Calculated properties

According to r²SCAN+SOC, the (0001) facet of AuPt₃Sb₈ in R3̄ (3.8 Å thick layer) (remark: doubtful: it includes the strain energy of another functional's geometry) has a surface energy of 0.61 J/m². According to LDA, a neutral F vacancy (site 3 of 3) in Cs3CuF6 in P-1 (30-atom cell) has a net spin moment of the cell of 5 μB and a largest spin moment on one atom of 1.027 μB. At the PBEsol level, AgGa₃La₂Pd₄ in P4̄m2 shows a density of 8.821 g/cm³, a mean distance to the nearest neighbour of 2.663 Å and a mean distance from Pd to its 4 nearest neighbours of 2.590 Å. According to HSE06, Cd₂PbSe₄Zn in Cm has a shortest distance between two atoms of 2.455 Å. According to HSE06, In7N2P3As2 in P1 has a theoretical widest gap near the Fermi level of 0.347 eV and a theoretical gap between filled and empty levels of 0.347 eV. Experiment gives bulk GaP0.2As0.8 (alloy, F-43m) a band gap of 1.62 eV (300 K). According to r2SCAN, the (100) facet of ordered GaP₀.₂As₀.₈ in I4̄m2 (6.0 Å thick layer) has a theoretical band gap of 0.51 eV. At the r²SCAN+SOC level, the (100) facet of AuCuInPt in I4̄m2 (8.0 Å thick layer) shows a density of states within about 0.2 eV of the Fermi level of 0.336 states/eV per atom. At the r2SCAN level, the (100) facet of AgNi₂Zr₂ in P4/mbm (10.5 Å thick layer) (remark: doubtful: the average over energy may be far from the value at the Fermi level itself, and can even change the other way) shows a density of states within about 0.2 eV of the Fermi level of 0.700 states/eV per atom. According to HSE06, the neutral point defect V_Pt (4-fold site) in Pt₄SbSrZn in P1̄ (42-atom host supercell, chemical potentials taken from the elemental phases) (remark: doubtful: it includes the strain energy of another functional's geometry) has a defect formation energy of 0.67 eV. According to SCAN+rVV10, HfSiTi in P31m has a density of states within about 0.4 eV of the Fermi level of 0.603 states/eV per atom. At the PBEsol level, the (101̄0) facet of CoSnU in P6̄2m (6.0 Å thick layer) shows a surface energy of 1.64 J/m². According to PET-OMat-S (machine-learned potential), the neutral point defect V_Mo in BGaMo₂ in P6₃/mmc (32-atom host supercell, chemical potentials taken from the elemental phases) has a defect formation energy of 2.52 eV. At the r2SCAN level, the (101̄1) facet of Cu₂Hf in P6/mmm (6.7 Å thick layer) shows a density of states within about 0.2 eV of the Fermi level of 0.715 states/eV per atom. At the rVV10 level, a vanadium atom occupying a tungsten lattice site (next to 6 Se) in MoSe₃Te₅W₃ in P3m1 (1/9 substitution) (remark: doubtful) shows a net spin moment of the cell of 0.250 μB and a largest spin moment on one atom of 0.161 μB. According to r²SCAN+D4, O substituting for N (site 2 of 8) in InAl3N4 in Pm (1 in 16) has a net spin moment of the cell of 0.926 μB and a largest spin moment on one atom of 0.110 μB. According to PBEsol, a slab model of the (001) surface of titanium(IV) selenide (thickness ~8 Å, S replacing the outermost Se atoms) has a work function of 5.52 eV. At the r2SCAN level, the point defect K_Ba in BaMnS₄Y in P2₁/m (1/4 substitution) shows a substitution energy of 2.81 eV. According to LDA, the point defect Zr_U in CuSbU in P6₃/mmc (1/12 substitution) has a density of states within about 0.4 eV of the Fermi level of 1.638 states/eV per atom, a spin polarisation near the Fermi level of 21.81 %, a net spin moment of the cell of 18.45 μB and a largest spin moment on one atom of 1.814 μB. At the BEEF-vdW level, a slab model of the (100) surface of GePt₂SrZn (~9 Å thick, indexed on the ordered crystal's axes, outermost Pt replaced by Ir) shows a work function of 4.00 eV. At the HSE06 level, a neutral N-on-C antisite (3-fold site) in K3CuC4N4 in R3c (24-atom cell) shows a mean outward shift of the defect site's first shell of neighbours of -0.071 Å and a largest shift of a host atom of 0.195 Å. At the r2SCAN level, the (101̄1) facet of Ga₄Mn₃ in R3̄m (3.5 Å thick layer) shows a net moment of 1.59 μB per atom. In the lab, Fe3Pt (Pm-3m) shows an ordered moment of 2.7 μB (Cu3Au type, for Fe, 4.2 K, atomically ordered). At the r2SCAN level, L12 Fe3Pt in Pm-3m shows a density of states within about 0.4 eV of the Fermi level of 0.870 states/eV per atom, a spin polarisation near the Fermi level of -73.33 %, a largest spin moment on one atom of 3.106 μB and an orbital moment of the most magnetic element of 0.067 μB. At the r2SCAN level, the neutral point defect V_Ce in Ce₄Rh₁₂Si in Im3̄m (34-atom host supercell, chemical potentials taken from the elemental phases) shows a defect formation energy of 5.77 eV. According to HSE06, the neutral point defect V_Hf in HfO₈SiSn₂ in I4̄m2 (48-atom host supercell, chemical potentials taken from the elemental phases) (remark: doubtful: it includes the strain energy of another functional's geometry) has a defect formation energy of 19.58 eV.